Computed values

* Ca1 Hg1 Zn1 (P-6m2): r2SCAN mass density 7.31 g cm⁻³, electronic DOS g(E<sub>F</sub>) 0.482 per eV per atom
* LuGeF5 (P21): PBE net magnetization 0.00 μB per atom
* Ag1 Au1 Br4 (P2<sub>1</sub>/c): rev-vdW-DF2 formation energy from the elements -0.17 eV atom⁻¹
* Ga1 I1 Te1 (Pnnm): r2SCANh net magnetization 0.00 μB per atom
* K1 Na1 O8 Re2 (I-4): r2SCAN mass density 5.03 g cm⁻³, energy above the convex hull of competing phases 11 meV per atom, cohesive energy E<sub>c</sub> 5.32 eV atom⁻¹
* ordered CuSe<sub>1.5</sub>S<sub>0.5</sub> (P2<sub>1</sub>): r2SCAN atomic volume 18.4 Å^3/atom
* Ag2EuSiSe4 (I222): r2SCAN+rVV10 formation energy from the elements -0.84 eV atom⁻¹
* Cs1 Lu1 Te2 (P6<sub>3</sub>/mmc): HSE06 calculated minimum direct band gap 2.27 eV
* C1 Si1 Tm3 (Cmcm): r2SCAN mass density 8.83 g cm⁻³, energy above the convex hull of competing phases 20 meV per atom, electronic DOS g(E<sub>F</sub>) 0.37 per eV per atom
* O6 Si1 Sr1 Te1 (P6<sub>3</sub>22): r2SCAN net magnetization 0.00 μB per atom
* F6 Fe1 K1 Ni1 (P4<sub>2</sub>/mmc): r2SCAN atomic volume 13.5 Å^3/atom
* I1 Ir1 Se1 (P4<sub>2</sub>/mmc): r2SCAN+D4 formation energy from the elements -0.21 eV atom⁻¹
* As1 Li1 Sr1 (P-62m): r2SCAN with spin-orbit coupling valence-band-edge valley splitting calculated with r²SCAN 0.000 meV
* Ni4 Sb4 V3 (I-42m): r2SCAN+rVV10 (remark: the magnetic order is undecided) net magnetization 0.00 μB per atom
* Ba3La2Si3 (P63/mcm): r2SCAN formation energy from the elements -0.43 eV atom⁻¹
* LaI<sub>3</sub> (lanthanum iodide) (Cmcm): HSE06 calculated minimum direct band gap 2.89 eV
* Ba1 Pt1 Te2 (Cmcm): HSE06 formation energy from the elements -1.13 eV atom⁻¹
* F1 H3 N1 P1 (P2<sub>1</sub>/c): r2SCAN+D4 net magnetization 0.00 μB per atom
* F5 Li1 Mn2 (I4<sub>1</sub>/amd): r2SCAN+U largest atomic magnetic moment 4.24 Bohr magnetons, J<sub>s</sub> 0.00 T, ferromagnetic stabilization energy relative to the lowest competing magnetic order -11.2 meV per magnetic atom
* Cr1 Fe2 Mg1 O6 (Ima2): r2SCAN (remark: the magnetic order is undecided) largest atomic magnetic moment 3.76 Bohr magnetons, J<sub>s</sub> 0.00 T, ferromagnetic stabilization energy relative to the lowest competing magnetic order -199 meV per magnetic atom
* Ga2 I1 La2 (P6<sub>3</sub>/mmc): PBE calculated band gap 0.00 eV
* CsInCrSe3 (Cmcm): r2SCAN+rVV10 net magnetization 0.00 μB per atom
* LiGaH<sub>4</sub> (lithium gallium hydride) (Imma): r2SCAN mass density 2.17 g cm⁻³, cohesive energy E<sub>c</sub> 2.42 eV atom⁻¹
* Rb3SbS4 (I-43m): r2SCAN atomic volume 32.8 Å^3/atom; vs measured: Rb3SbS4 (Pnma): volume 32.73 Å³/atom (diffraction)
* Ba2 Lu1 Nb1 O6 (Fm-3m), gap: HSE06: the Bethe-Salpeter equation (on r2SCAN's bands) BSE-calculated electron–hole binding energy of the lowest-lying spin-singlet exciton 0.727 eV, energy offset ΔE of the lowest optically bright exciton from the lowest singlet state 207 meV, total oscillator strength of the lowest bright exciton 2.75 per nm³, oscillator strength of the first bright exciton along its strongest polarization direction 2.8 per nm³, singlet–triplet energy gap ΔE<sub>ST</sub> 168.4 meV
* As1 Co1 Mn1 (Pnma): r2SCAN net magnetization 0.00 μB per atom
* Cl1 Rh1 Te1 (R3m): r2SCAN+rVV10 net magnetization 0.00 μB per atom
* RbHS (rubidium hydrosulfide) (P4/nmm), start: HSE06: GW (G₀W₀@HSE06) calculated band gap 5.85 eV
* KZrH5 (P4/n), no spin: PBE calculated band gap 2.42 eV
* Ca5Pt3Au2 (P4/mmm): r2SCAN atomic volume 21.9 Å^3/atom
* WCoGe (Pnma), no spin: r2SCAN calculated band gap 0.00 eV
* Be1 Ge1 N2 (P-3m1): r2SCAN+rVV10 mass density 4.72 g cm⁻³, energy above the convex hull of competing phases 222 meV per atom, cohesive energy E<sub>c</sub> 4.99 eV atom⁻¹